Simulation summary

crystal  symmetry  case  expt.  theory  remark  magnetic moment [μB/atom]
CrPtO2  C2/m  +1% biaxial strain in the (010) plane  -  PBEsol  -  0.00
Ag2MnGeO4  Pc  -  -  PBE+U  -  0.62
TiFeI6  R3  -  -  LDA  -  0.50
BiFeO3  P4mm  +3% biaxial strain in the (001) plane  BiFeO3 (perovskite): saturation moment per atom = 0.01 μB (in a saturating field, 5 K, weak ferromagnetism of canted antiferromagnet, epitaxial film, SQUID magnetometry)  vdW-DF-C09  -  0.00
LaMnCo  Imma  (001) biaxial strain, ε = +3%  -  LDA (VWN)  -  1.06
TiVO4  Cmmm  (100) biaxial strain, ε = -0.8%  -  PBE+U  -  0.17
NbFe6Ge6  P6/mmm  -  -  PBE  -  0.00
beta-FeB  Pnma  biaxially strained by +2% in the (001) plane, cell otherwise fixed  unstrained FeB (Pnma): saturation moment per atom = 0.56 μB (extrapolated to 0 K)  PBE  -  0.62
perovskite KNiF3  -  uniaxial strain ε = -2.4% along [110]  -  PBE  -  0.00
Sc3FeC4  Immm  -  -  LDA  -  0.05
C14 ScFe2  P63/mmc  biaxially strained by -3% in the (10-10) plane, cell otherwise fixed  unstrained ScFe2 (P63/mmc): net moment = 0.967 μB/atom (at 4.2 K, by magnetometry)  PBEsol  -  0.67
VSe  P63mc  -  -  SCAN  -  1.50
Li2NbOsO6  R3  (0001) biaxial strain, ε = -0.8%  -  PBE  -  0.23
spinel ZnNi2O4  -  -  -  RPBE  -  0.29
NiFe  Pm-3m  -  Fe0.5Ni0.5 (alloy, Fm-3m): saturation moment per atom = 1.65 μB (magnetisation)  LDA  -  1.69
Li2MnCd2Si3  Pn-3m  -  -  PBE  -  0.54
NaLaRu2O6  P4/mmm  at the lattice parameters of NaLaSn2O6  -  PBEsol  -  0.34
Mn2Tl2O5  Cmc21  -  -  PBE+U  -  0.00
MnFePd3Ni3  P-4m2  (001) biaxial strain, ε = -0.5%  -  PBEsol  -  1.21
Fe2Ni5  R-3m  +1.5% biaxial strain in the (11-20) plane  -  PBEsol  -  1.14
AuBe5-type ZrNi5  F-43m  -  -  PW91  doubtful  0.09
Mo2Fe  Fmmm  uniaxial strain ε = +2% along [001]  -  PBE  -  0.71
MnCo3Fe8O16  P-4m2  -  Co0.75Mn0.25Fe2O4 (alloy, Fd-3m): saturation moment per atom = 0.4232 μB (nanostructure, 5 K, SQUID magnetometry to 50 kOe)  r²SCAN  -  0.92
VNbSe4  P21/c  -  -  LDA  -  0.28